DFT results

1. SnHgAg2Se4 (I-42m): MACE-MPA-0 (machine-learned potential) lowest optical phonon at the zone centre (negative if imaginary) 23.18 cm⁻¹
2. M'-yttrium tantalate, +1.2% biaxial strain parallel to (010): LDA computed band gap 3.86 eV [measured: YTaO4 (P2/c): optical gap = 5.1 eV (at an unstated temperature, from absorption and luminescence, on a powder)]
3. HfTi3Si2Ge2 (Pmmm): rSCAN density of states within about 0.2 eV of the Fermi level 0.510 states/eV per atom
4. Ge5Si (P-3m1), -3% biaxial strain in the (0001) plane, other dimensions held: r²SCAN (remark: without LO-TO splitting) highest zone-center phonon frequency 427 cm⁻¹
5. GeSi5 (C2/m): GGA-PBEsol lattice constant a 14.37 Å, lattice constant b 3.855 Å, lattice constant c 9.216 Å, density 2.885 g/cm³, mean distance to the nearest neighbour 2.356 Å, β of the conventional cell 106.0 °
6. hafnium nitride (P6_3/mmc): GGA-PBE volume 12.1 Å³ per atom [measured: HfN (Fm-3m): volume = 11.53 Å³/atom (diffraction)]
7. Mo2N (I41/amd), +2% uniaxial strain along [001]: LDA computed band gap 0.00 eV [measured: unstrained Mo2N (phase not stated): band gap = 0 eV (a metal, no gap)]
8. Nb3TaIn2Ge4Sb2 (I4mm): SevenNet-l3i5 (machine-learned potential) (remark: without LO-TO splitting) highest zone-center phonon frequency 275 cm⁻¹
9. tantalum phosphide (I4_1md): PET-OMAD-S (machine-learned potential) (remark: without LO-TO splitting) highest zone-center phonon frequency 394 cm⁻¹ [measured: highest zone-centre phonon = 411 cm⁻¹ (single crystal, Raman at room temperature)]
10. calomel (mercurous chloride): rev-vdW-DF2 hole mass (harmonic mean over directions) 1.199 m_e, shear modulus (Hill average) 7.47 GPa, Young's modulus (Hill average) 20.07 GPa, elastic constant C11 19.82 GPa, elastic constant C12 17.59 GPa [measured: shear modulus = 6.87 GPa (tetragonal, 298 K, Hill average of single-crystal constants, pulse ultrasonic elastic constants), C11 = 18.75 GPa (Brillouin scattering), C12 = 17.2 GPa (calomel, single crystal, 293 K)]
11. La3Ru6Fe2C6 (Fmmm): GGA-PBE formation energy -0.08 eV per atom
12. bismuth (P6_3/mmc): GGA-PBE (remark: doubtful) resistivity times mean free path, ρλ (along c) 8.411 10⁻¹⁶ Ω m²